Calculated properties

Task: estimate the HSE result for orthorhombic Lu2AlSi2 [Immm].
Answer: cell volume per atom 19.1 Å^3/atom
In the lab, it shows a volume of 19.07 Å³/atom (diffraction).

Task: estimate the PET-MAD-S 1.6 (machine-learned potential) result for cooperite (PtS).
Answer: cell volume per atom 18.6 Å^3/atom
In experiments on it, the volume is 18.36 Å³/atom (diffraction).

Q: What does DFT-LDA give for trigonal GaAl2PAs2 [P3m1] (under 1 GPa)?
A: The cell volume per atom is 21.3 Å^3/atom.

Task: estimate the r2SCAN+D3(BJ) result for monoclinic HfZrS3Te [Cm].
Answer: cell volume per atom 25.2 Å^3/atom

Q: What does GGA-PBEsol give for monoclinic Ga3AlN2Sb2 [Cm]?
A: The cell volume per atom is 19.5 Å^3/atom.

Task: estimate the optPBE-vdW result for tetragonal Cu3Sc3SiSe8 [P-4].
Answer: cell volume per atom 25.5 Å^3/atom

Task: estimate the PET-OMAD-S+D3(BJ) (machine-learned potential) result for HfSSe [P3m1] (+2% biaxial strain in the (0001) plane).
Answer: cell volume per atom 21.9 Å^3/atom

Q: What does r²SCAN give for cubic Hf3Sb [Pm-3m]?
A: The cell volume per atom is 21.4 Å^3/atom.

Q: What does HSE06+D3 give for Al2SeSBr2 [P-1]?
A: The cell volume per atom is 28.8 Å^3/atom.

Q: What does DFT-LDA give for Mg2TeSe [P4/mmm]?
A: The cell volume per atom is 22.4 Å^3/atom.

Task: estimate the GGA-PBEsol result for hexagonal BaMgPH [P6_3mc].
Answer: cell volume per atom 22.4 Å^3/atom

Task: estimate the HSE result for rhombohedral CaCrF6 [R-3].
Answer: cell volume per atom 16.0 Å^3/atom
Experimentally, CaCrF6 (R-3) has a volume of 14.54 Å³/atom (diffraction).

Q: What does SG4 give for CaPbF6 [Fm-3m] (at 4 GPa)?
A: The cell volume per atom is 19.0 Å^3/atom.

Q: What does PET-MAD-S 1.6 (machine-learned potential) give for rhombohedral LaInTe2 [R3m] (uniaxial strain ε = -1% along [11-20])?
A: The cell volume per atom is 38.2 Å^3/atom.

Q: What does r²SCAN give for tetragonal CoCuAl [I4mm] (uniaxial strain ε = -2.4% along [110])?
A: The cell volume per atom is 11.5 Å^3/atom.

Task: estimate the GGA-PBEsol result for orthorhombic Ba2Al3Sn [Pmm2].
Answer: cell volume per atom 30.9 Å^3/atom